## Mo6IrGe [Pm-3], (111) surface
r²SCAN results
surface energy: 2.95 J/m2

## HfTiO2 [Imm2], gap: own, wavelength: 365, period: 100, width: 30, height: 150
Meep, on r²SCAN+U results
wire-grid extinction ratio at 365 nm: 27.9 dB
wire-grid transmittance at 365 nm: 65 %

## Mg2ZnSe6 [P2_1/c]
r²SCAN+rVV10 results
shear modulus: 32 GPa
Young's modulus: 82 GPa

## CrNiAl2 [P4/mmm]
r²SCAN, quasi-harmonic to first order results
mean linear thermal expansion at 300 K by r2SCAN: 12.2 10⁻⁶/K
mean linear thermal expansion from 300 to 1000 K by r2SCAN: 13.2 10⁻⁶/K
mean Grüneisen parameter at 300 K by r2SCAN: 1.57
thermal pressure coefficient at 300 K by r2SCAN: 4.40 MPa/K

## WO2 [Pbcn]
Boltzmann equation in r²SCAN results
remark: without scattering by electrons
ratio of the best direction's lattice thermal conductivity to the worst's at 300 K by the Boltzmann equation in r2SCAN: 1.09
lattice thermal conductivity in its worst direction at 300 K by the Boltzmann equation in r2SCAN: 19.17 W/(m K)
mean lattice thermal conductivity in r2SCAN at 300 K: 20.1 W/(m K)

## La2CuSbSe5 [Ima2]
r²SCAN+rVV10 results
volume: 24.1 Å³/atom

## CaHfZrN3 [P3m1]
PBEsol results
net moment: 0.00 μB/atom

## BSBr [P2_12_12_1]
r²SCAN+rVV10 results
volume: 23.4 Å³/atom
lab value: BSBr (P21/c): volume 26.09 Å³/atom (diffraction)

## CaTa2O4 [Pbcm], temperature: 300
Boltzmann equation in the hybrid HSE06 results
mean lattice thermal conductivity at 300 K by the Boltzmann equation in HSE06: 35.21 W/(m K)
lattice thermal conductivity in its worst direction at 300 K by the Boltzmann equation in HSE06: 10.70 W/(m K)
ratio of the best direction's lattice thermal conductivity to the worst's at 300 K by the Boltzmann equation in HSE06: 4.48
mean width of the phonons, as a share of their frequency, at 300 K by the Boltzmann equation in HSE06: 0.53 %
share of the lattice thermal conductivity that is tunnelling between modes at 300 K by the Boltzmann equation in HSE06: 0.82 %

## SrHoNiH5 [P2_1/c]
r²SCAN with the gap of HSE06, with independent particles results
film's extinction coefficient k at 193 nm: 1.00
film's refractive index n at 193 nm: 2.14

## HfZrN2 [P4/mmm]
r²SCAN results
volume: 11.8 Å³/atom

## Li2Zr3N4 [R-3m], (11-20)-oriented surface
r²SCAN results
surface energy: 1.26 J/m2

## Sc7Zn3B12 [Pmmm]
r²SCAN results
calculated band gap: 0.00 eV

## CdIn2GeN4 [I-42m]
HSE06 results
calculated band gap: 1.15 eV

## PtBe2 [I4/mmm]
r²SCAN results
calculated band gap: 0.00 eV

## TiSnO4 [Pnc2], (111)-oriented surface
r²SCAN results
surface energy: 1.40 J/m2

## wurtzite BAs [P63mc]
HSE06 results
energy of formation: -0.10 eV/atom

## ScFe [Pm-3m]
r²SCAN results
density: 4.92 g/cm³
energy above competing phases: 237 meV/atom
cohesive energy: 4.23 eV/atom
states at Fermi level: 1.45 per eV per atom

## KAgS [Cmcm]
r²SCAN+rVV10 results
shear modulus: 8 GPa
Young's modulus: 21 GPa

## Na2PbNiO4 [C2/c]
r²SCAN results
net moment: 0.00 μB/atom

## NiBeAs [F-43m]
r²SCAN results
bulk modulus: 146 GPa

## CdAl2S4 [Cmcm]
r²SCAN results
bulk modulus: 33 GPa
lab value: CdAl2S4 (defect chalcopyrite, I-4): bulk modulus 44.6 GPa (second-order Birch-Murnaghan fit, high-pressure X-ray diffraction)

## Sr2HfTiO6 [I4/m]
r²SCAN+rVV10 results
density: 6.52 g/cm³
energy above competing phases: 13 meV/atom
cohesive energy: 6.87 eV/atom

## γ-Si3N4 [Fd-3m], (311)-oriented surface
r²SCAN+rVV10 results
remark: may be polar
surface energy: 3.46 J/m2
lab value: Si3N4 (phase not stated): mean surface energy 1.8 J/m² (clean powder)

## Hg3S2O7 [C2]
r²SCAN+D4 results
density: 5.97 g/cm³
energy above competing phases: 57 meV/atom

## Cu4Ge2HI4Br [P-3m1]
HSE06+D3 results
net moment: 0.00 μB/atom

## Nb2VO4 [Pnnm]
HSE06, on the structure from r²SCAN+U, of the electrons alone, at long wavelengths results
refractive index in HSE06: 3.008
birefringence in HSE06: 1.253

## TlYTe2 [R-3m], (0001) surface, another cut
r²SCAN+rVV10 results
remark: may be polar
surface energy: 0.72 J/m2

## VP2 [C2/m]
LDA results
reflectance at 58.4 nm by TDDFT: 35.5 %
reflectance at 30.4 nm by TDDFT: 0.19 %
depth of absorption at 58.4 nm by TDDFT: 12.7 nm
depth of absorption at 30.4 nm by TDDFT: 41.1 nm

## MgTaVPt3Ge3 [Cm]
r²SCAN results
bulk modulus: 160 GPa

## Ag
r²SCAN results
shear modulus: 29 GPa
Young's modulus: 80 GPa
lab value: shear modulus 30.3 GPa (293 K, isotropic aggregate), Young's modulus 80 GPa (bulk)

## LaNbO4 [C2/c], temperature: 600
Boltzmann equation in PET-MAD, on a structure that the potential relaxed and DFT didn't results
mean lattice thermal conductivity at 600 K by the Boltzmann equation in a learned potential: 1.89 W/(m K)
lattice thermal conductivity in its best direction at 600 K by the Boltzmann equation in a learned potential: 2.20 W/(m K)
lattice thermal conductivity in its worst direction at 600 K by the Boltzmann equation in a learned potential: 1.51 W/(m K)
ratio of the best direction's lattice thermal conductivity to the worst's at 600 K by the Boltzmann equation in a learned potential: 1.46
mean lattice thermal conductivity with one isotope of each element at 600 K by the Boltzmann equation in a learned potential: 1.89 W/(m K)
mean width of the phonons, as a share of their frequency, at 600 K by the Boltzmann equation in a learned potential: 6.94 %